Simulation summary

r²SCAN gives In5GaTe4 [C2/m] an average volume per atom of 30 Å3/atom. HSE06 predicts that CdSc3C [Pm-3m] has an incompressibility of 99 GPa. PBEsol gives rhombohedral F₆NiSn [R3̄, rhombohedral] ([0001] axis strained uniaxially by -2%) a lowest optical-branch frequency at the BZ center (negative for an imaginary mode) of 122.7 cm⁻¹. PET-MAD-S 1.6 (machine-learned potential) gives CaGeO3 perovskite [Pnma] (-0.75% biaxial strain in the (100) plane) a total energy per atom referenced to zero strain of 1.537 meV/atom and a direction-averaged in-plane stress σip (positive for tension) of -3.172 GPa. r²SCAN predicts that orthorhombic HfO₈Ti₃ [C222, orthorhombic] has an average volume per atom of 12 Å3/atom. GAM predicts that tetragonal AsBa₂F₂SbZn₂ [P4mm, tetragonal] ([100] axis strained uniaxially by -1%) has an average volume per atom of 24 Å3/atom. EAM (force field) predicts that L12 AlNi₃ (+3.6% (110) biaxial strain) has a total energy per atom referenced to zero strain of 31.69 meV/atom and a direction-averaged in-plane stress σip (positive for tension) of 12.21 GPa. mTASK gives trigonal O₆PbRaSe [P312, trigonal] a me* of 0.55 m₀. PBEsol gives orthorhombic NbRu₂Ta₂W [Cmmm, orthorhombic] ([001] axis strained uniaxially by +1.5%) (remark: without LO-TO splitting) a highest phonon wavenumber at q = 0 (without LO–TO splitting) of 240 cm⁻¹. PBEsol predicts that Ag2CdZrS4 [I-42m] (-1.5% biaxial strain in the (100) plane) has a total energy per atom referenced to zero strain of 0.976 meV/atom and a direction-averaged in-plane stress σip (positive for tension) of -0.418 GPa. rev-vdW-DF2 predicts that trigonal AsPt [P3̄m1, trigonal] has a density of states within about 0.2 eV of the Fermi energy of 0.369 states/eV per atom and an average Fermi velocity of 8.907 10⁵ m/s. PBEsol gives monoclinic I₃Mg₃P [Pm, monoclinic] a me* of 0.22 m₀. SevenNet-l3i5+D3(BJ) (machine-learned potential) predicts that AgBiOSe [P4/nmm] has an elastic stiffness constant C44 of 19.48 GPa, a polycrystalline Poisson's ratio ν (Hill average) of 0.356, a polycrystalline P-wave velocity of 3.564 km s⁻¹, a polycrystalline shear wave velocity of 1.685 km s⁻¹ and a Debye temperature ΘD from the average sound velocity of 212.8 K. HSE06 gives trigonal Cd₂MgS₂Te [P3m1, trigonal] (+4.5% (0001) biaxial strain) a lowest optical-branch frequency at the BZ center (negative for an imaginary mode) of 37.21 cm⁻¹. r2SCAN+SOC gives orthorhombic MoPt₂ [Immm, orthorhombic] (+1.6% (100) biaxial strain) an average volume per atom of 15 Å3/atom. In experiments on unstrained MoPt2 (Immm), the volume is 14.77 Å³/atom (diffraction). HSE06 predicts that trigonal Mg₂O₄Si [P3̄m1, trigonal] ([11̄00] axis strained uniaxially by -2.4%) has a calculated minimum vertical band gap of 6.731 eV. In the lab, unstrained Mg2O4Si (forsterite, Pnma) shows a band gap of 7.8 eV. AM05 gives Sr2ZnSbAs [Cmc21] (remark: doubtful: it includes the strain energy of another functional's geometry) an E_form of -0.9 eV/atom. HSE06 predicts that Hf5Cd [P4/mmm] (+2% uniaxial strain along [100], other dimensions held) has a density of states within about 0.2 eV of the Fermi energy of 0.823 states/eV per atom, a total energy per atom referenced to zero strain of 5.339 meV/atom and an axial stress under uniaxial loading (tensile positive) of 3.697 GPa. r2SCAN+rVV10 predicts that monoclinic Mo₂O₈Zr [C2/c, monoclinic] ([001] axis strained uniaxially by -2.25%) has an average volume per atom of 13 Å3/atom. Experiment gives unstrained Mo2O8Zr (C2/c) a volume of 13.00 Å³/atom (diffraction). rev-vdW-DF2 predicts that tetragonal Cu₂SrTe₂ [I4/mmm, tetragonal] (remark: doubtful: the cell is unstable against strain in DFT) has an elastic stiffness constant C11 of 102.0 GPa, an elastic stiffness constant C12 of 10.48 GPa, an elastic stiffness constant C13 of 35.51 GPa, an elastic stiffness constant C33 of 95.22 GPa and an elastic stiffness constant C44 of -35.84 GPa. r²SCAN gives orthorhombic Ag₂GaInO₄ [Pmma, orthorhombic] an E_form of -1.3 eV/atom. PBEsol predicts that Sr2AlTaO6 [C2/m] has a mean clamped-ion dielectric constant of 4.405 and a long-wavelength index of refraction (isotropic average) of 2.099. r²SCAN gives CdSbO2I [P21/m] an incompressibility of 55 GPa. PBEsol+D3(BJ) gives rhombohedral CdP₂Rb₄ [R3̄m, rhombohedral] a me* of 0.27 m₀.